crystal; symmetry; system; observed; functional; remark; result
AlMoSi; P3212; -; -; DFT-LDA; -; electronic DOS in a window of about ±0.4 eV centered on the Fermi energy 0.453 states/eV per atom
Zn2RbCsBr6; P-6m2; -; -; RPBE; doubtful; mh* (harmonic average over directions) 1.661 m₀
WS2; P63/mmc; 2D form, number of layers: 2; WS2 (R3m): electron affinity 3.62 eV (film, 1 layer, inverse photoemission with UPS); DFT (PBE); -; conduction band minimum below the vacuum level 3.73 eV
Ba2ZnMoO6; Fm-3m; (110) surface, 8.7 Å film; -; SevenNet-0 (machine-learned potential); -; surface energy σ 0.68 J/m^2
VNbN2; P-6m2; -; -; DFT (PBE); -; "lattice parameter a 2.866 Å; unit-cell edge length c 5.532 Å"
Sn2S3Se; P3m1; Ga substituting for Sn (site 4 of 4), 1 in 12; -; SevenNet-0+D3(BJ) (machine-learned potential); -; energy of substitution 0.31 eV
In2CuO4; Fd-3m; neutral oxygen self-interstitial (O_i), 28-atom supercell, referenced to the pure elements; -; DFT (PBE); -; E_form 1.42 eV
ordered Si0.5Ge0.5; Cm; bismuth-on-germanium substitution (Bi_Ge) (site 3 of 6), site fraction 1/18; -; MACE-MPA-0 (machine-learned potential); -; energy of substitution 0.93 eV
Si3CSn2; Imm2; -; -; PET-OMat-S (machine-learned potential); -; mean atomic volume 20.8 A^3/atom
PbScY; I4/mmm; -; -; rev-vdW-DF2; -; electronic DOS in a window of about ±0.2 eV centered on the Fermi energy 1.313 states/eV per atom
Sb8Te4SeS7; Pm; -; -; DFT-LDA; doubtful: it includes the strain energy of another functional's geometry; ΔH_mix relative to Sb8Se5S7 (Pm) and Sb8Te5S7 (Pm) -1.025 meV per atom
Cu2O; Pn-3m; neutral O interstitial, 24-atom cell; -; DFT (PBE); doubtful: the moment doesn't fit the electron count, so bands are partly filled on this k-mesh; "total magnetic moment per cell 1.74 μB; largest atomic spin magnetic moment 0.349 μB"
ordered Ge0.5Sn0.5O2; P21/c; -; -; r2SCAN meta-GGA; -; "calculated max. energy gap near EF 1.414 eV; calculated energy of the lowest unoccupied state relative to the highest occupied state 1.414 eV"
Al6PAs2Sb3; P3m1; -; -; B3LYP; -; "calculated max. energy gap near EF 1.600 eV; calculated energy of the lowest unoccupied state relative to the highest occupied state 1.600 eV"
Au3IrAgPt; P4mm; -; -; PET-MAD-S 1.6 (machine-learned potential); -; mean atomic volume 16.6 A^3/atom
InGaP2; P3m1; neutral In interstitial, 32-atom cell; -; DFT-LDA; -; greatest distance moved by any host atom 2.791 Å
(0001) quartz-type GeO2 surface; -; thickness t = 9.5 Å; -; DFT (PBEsol); -; ionization energy 8.24 eV
InGaAlN3; P3m1; (11-20) surface, 8.2 Å film; -; PBE+D3; -; conduction band minimum below the vacuum level 4.36 eV
AuPS4; I-4; (100) surface, 9.8 Å film; -; vdW-DF-cx; -; conduction band minimum below the vacuum level 5.31 eV
GeP; -; 2D form; -; DFT (PBE); -; conduction band minimum below the vacuum level 4.05 eV
Si3N4; -; (0001) film, about 7 Å thick, with Sb for the outermost N; -; HSE06@PBE; -; ionization energy 5.73 eV
(001) FeB-type ZrSi surface; -; thickness t = 5.3 Å; -; WC; -; electronic DOS in a window of about ±0.2 eV centered on the Fermi energy 1.033 states/eV per atom
BN; P-6m2; -; BN (F-43m): volume 5.91 Å³/atom (diffraction); DFT-LDA; -; mean atomic volume 8.7 A^3/atom
(11-20) ordered Ga0.5Al0.5P surface; P3m1; thickness t = 5.8 Å; -; r2SCAN meta-GGA; -; surface energy σ 0.94 J/m^2
Mg2CdCl6; P-31m; -; -; PBEsol+D3(BJ); -; bulk elastic modulus 26 GPa
(010) ScKBr4 surface; Cmmm; thickness t = 21.2 Å; -; HSE06 hybrid DFT; -; calculated bandgap 3.76 eV
BiSbSeTe2; -; P substituting for Te (site 2 of 4) in a sheet, 1 in 8; -; DFT (PBE); -; energy of substitution 1.34 eV
Ge2Si3; C2/m; Bi substituting for Ge (next to 4 Ge), 1 in 12; -; r²SCAN+rVV10; doubtful: it includes the strain energy of another functional's geometry; energy of substitution 1.78 eV
C40 NbSi2; P6222; (0001) surface, 10.9 Å film; NbSi2 (P6222): work function 4.19 eV (298 K); DFT (PBEsol); -; vacuum work function 4.13 eV
Ru3Nb; P4/mmm; copper-on-ruthenium substitution (Cu_Ru) (site 2 of 2), doped at 1 in 24, biaxially strained by -1.6% in the (001) plane; -; DFT (PBEsol); -; energy of substitution 0.08 eV
Sn3Ba; P63/mmc; -; volume 30.93 Å³/atom (120 K, diffraction); PBE+D3(BJ); -; mean atomic volume 31.8 A^3/atom
(101) MoSi2-type Al2Fe surface; -; thickness t = 14.0 Å; -; EAM (force field); -; surface energy σ 1.40 J/m^2